{"compound": "CsHg intermetallic", "space_group": "P1̄", "method": "r2SCAN+rVV10", "atomic volume [Å3/atom]": 45.7}
{"compound": "Bi3Sb3F22", "space_group": "P1", "method": "HSE06", "net magnetic moment μ [μB per atom]": 0.00}
{"compound": "CuHgBe₂GaTe₅", "space_group": "C2", "method": "r2SCAN+rVV10", "atomic volume [Å3/atom]": 26.4}
{"compound": "Cu(NO₃)₂ (copper dinitrate)", "space_group": "P4₁2₁2", "method": "r2SCAN+U+rVV10", "formation energy per atom [eV/atom]": -0.39, "experiment": "Cu(NO3)2 (phase not stated): formation enthalpy -302.9 kJ/mol, or -0.3488 eV/atom (298 K)"}
{"compound": "(001)-oriented Hf₃CoIrCuInSb₂ surface", "space_group": "Pm", "method": "r²SCAN", "γ_surf [J/m²]": 1.04}
{"compound": "Y₅AgAlBi intermetallic", "space_group": "Fmmm", "method": "r²SCAN", "calculated VBM–CBM gap [eV]": 0.00}
{"compound": "FeNi3", "space_group": "I4/mmm", "method": "r²SCAN", "shear modulus of elasticity [GPa]": 98, "Young modulus [GPa]": 253}
{"compound": "lithium magnesium aluminum telluride LiMg₁₅Al₂Te₁₈", "space_group": "P1̄", "system": "Na at the Mg position (NaMg)", "method": "derived from HSE06, and from the study of a defect (r2SCAN, against HSE06's band edges)", "ΔE between dopant acceptor level EA and nearest band edge [eV]": 1.19}
{"compound": "Y₂O₂(CN₂) (yttrium oxide carbodiimide)", "space_group": "P3̄m1", "method": "GW (G0W0@r2SCAN)", "calculated VBM–CBM gap [eV]": 5.92}
{"compound": "tantalum niobium cobalt silicide Ta₂NbCo₃Si₃", "space_group": "Imm2", "method": "r²SCAN", "D_calc [g/cm³]": 9.05, "E_compound − E_competing phases [meV atom⁻¹]": 63, "cohesive energy of the solid [eV/atom]": 6.23}
{"compound": "lead hafnium oxide Pb₃HfO₈", "space_group": "P2", "method": "HSE06", "calculated VBM–CBM gap [eV]": 1.78}
{"compound": "bismuth copper tungsten oxide BiCuW₂O₈", "space_group": "P2/c", "method": "HSEsol", "atomic volume [Å3/atom]": 12.5, "experiment": "BiCuW2O8 (P1): volume 13.12 Å³/atom (diffraction)"}